First-principles data

BaCaAu$_2$Bi$_2$ in P-3m1, #164 by B1WC -> volume per atom 29 Å³/atom
Rb2Ca2SbBi in P4mm by SevenNet-0 (machine-learned potential) (remark: doubtful: it relaxed to a cell whose proportions differ from the given one's by over 8%) -> volume per atom 43 Å³/atom
ScTi$_3$N$_4$ in Cmmm, #65 by DFT-LDA -> volume per atom 9 Å³/atom
Pd3Si2 in R-3m by HSE -> volume per atom 14 Å³/atom
LaPtP in P-6m2, #187 by rev-vdW-DF2 -> volume per atom 21 Å³/atom
ordered HgS$_{0.75}$Te$_{0.25}$ in P-4m2, #115 by r²SCAN -> volume per atom 28 Å³/atom
KLiHgSe2 in I-4m2 by PET-OMAD-S (machine-learned potential) -> volume per atom 25 Å³/atom
ordered Mg$_{0.25}$Zn$_{0.75}$S in Pm, #6 by PBEsol+D3(BJ) -> volume per atom 20 Å³/atom
thortveitite-type Sc$_2$Ge$_2$O$_7$ by rigid-ion Morse (force field) -> volume per atom 13 Å³/atom
RbCdGaBr$_6$ in P312, #149 by GGA-PBEsol -> volume per atom 34 Å³/atom
CdHg$_5$S$_4$Te$_2$ in P3m1, #156 by r²SCAN -> volume per atom 29 Å³/atom
W2Ru3Ag3 in Amm2 by r²SCAN+SOC -> volume per atom 15 Å³/atom
CrB-type NiB, -4.5% axial strain in the [010] direction by AM05 -> volume per atom 8 Å³/atom [observed: unstrained NiB (Cmcm): volume = 8.02 Å³/atom (diffraction)]
ScInAl$_2$N$_4$ in Cm, #8 by HSE -> volume per atom 10 Å³/atom
CsRbLi$_4$AsP in Pmm2, #25 by r²SCAN -> volume per atom 25 Å³/atom
orthorhombic WSnO$_4$, (100) biaxial strain, ε = +1.5% by r²SCAN -> volume per atom 14 Å³/atom [observed: unstrained WSnO4 (Pnna): volume = 13.65 Å³/atom (diffraction)]
YGa3N4 in I-42m by r²SCAN+D3(BJ) -> volume per atom 13 Å³/atom
ordered Si$_{0.5}$Sn$_{0.5}$ in P3m1, #156, (10-10) biaxial strain, ε = +2.4% by GGA-PBEsol -> volume per atom 28 Å³/atom
corundum-type In$_2$O$_3$, (11-20) biaxial strain, ε = +1.5% by PET-OMAD-S+D3(BJ) (machine-learned potential) -> volume per atom 13 Å³/atom [observed: unstrained In2O3 (R-3c): volume = 12.61 Å³/atom (diffraction)]
CsN$_3$ in R-3m, #166 by r²SCAN -> volume per atom 28 Å³/atom
TbCo2Si2 in I4/mmm by HSE -> volume per atom 14 Å³/atom [observed: volume = 14.82 Å³/atom (diffraction)]
YLuV$_2$Se$_8$ in I-4, #82, (001) biaxial strain, ε = +1.5% by r²SCAN -> volume per atom 25 Å³/atom
Mg2PbO4 in Fd-3m by PBEsol+U -> volume per atom 12 Å³/atom
Ta$_2$Mo$_3$VC$_3$ in P3m1, #156 by BEEF-vdW -> volume per atom 13 Å³/atom